LaLuO3 (P3m1, trigonal) (uniaxial strain ∥ [0001]: +1%) was studied in SevenNet-l3i5 (machine-learned potential), where its strain energy Es equals 0.481 meV atom⁻¹ and its σ_uniaxial (tensile > 0) equals 1.043 GPa.

K2CuPCl6 (Fm-3m) was studied in SevenNet-l3i5 (machine-learned potential), where its volume equals 24.5 Å³/atom.

HfSiC2 (P63mc) was studied in r²SCAN, where its mh* (harmonic average over directions) equals 1.216 mₑ.

Within PBE+D3, MgSbSe3 (R-3, rhombohedral) is found to have a volume of 27.1 Å³/atom.

Within MACE-MPA-0 (machine-learned potential), KLaO6Ru2 (P4/mmm, tetragonal) (under +4.5% shear between [100] and [001]) is found to have a strain energy Es of 4.937 meV atom⁻¹ and a stress in shear of 2.746 GPa.

O4RuTi (P-42_1m, tetragonal) (under biaxial strain of +1% in the (100) plane) was studied in PBEsol, where its mean density of states in a window of roughly ±0.4 eV centred on EF equals 0.506 states/eV per atom, its strain energy Es equals 1.441 meV atom⁻¹ and its average in-plane stress (σxx + σyy)/2 (tensile > 0) equals 2.254 GPa.

Experiment gives CSi (cubic, beta, F-43m) a formation enthalpy of -65.3 kJ/mol (298.15 K). 14H-CSi was studied in PET-MAD-S 1.6 (machine-learned potential), where its formation energy from the elements equals -0.34 eV atom⁻¹.

Within r2SCAN+D3(BJ), N11Na3V6 (P4bm, tetragonal) (under biaxial strain of +3.6% in the (100) plane) is found to have a mh* (harmonic average over directions) of 1.816 mₑ.

β-Cu2HgI4 (I-42m, tetragonal) (uniaxial strain ∥ [110]: -1.2%) was studied in PBE, where its electron band mass equals 0.18 mₑ.

BaCo4Mn3O12 (Im-3, cubic) was studied in PBE+U, where its formation energy from the elements equals -1.69 eV atom⁻¹.

AgLiS (F-43m, cubic) was studied in LDA, where its lowest optical phonon frequency at Γ (imaginary shown as negative) equals 162.7 cm-1.

Within r²SCAN, Pb6SeTe5 (P-3m1, trigonal) (uniaxial strain ∥ [11-20]: -2%) is found to have an electron band mass of 0.15 mₑ.

Within PET-OMat-S (machine-learned potential), I2Na4Se2Sr (P4/mmm, tetragonal) is found to have a bulk modulus of 17 GPa.

Eu2STe (P4/mmm, tetragonal) was studied in PBEsol, where its average Fermi velocity equals 1.378 10⁵ m/s and its maximum site-projected spin moment equals 6.757 μB.

Cd3HgO4 (Pm-3m, cubic) was studied in revPBE, where its volume equals 14.3 Å³/atom.

Experiment gives unstrained AlSb (F-43m) a highest zone-centre phonon of 319 cm⁻¹ (infrared reststrahlen reflectivity). AlSb (F-43m) (+4.5% biaxial strain in the (111) plane, other dimensions held) was studied in PBEsol (remark: without LO-TO splitting), where its ω_max(Γ) equals 291 cm-1.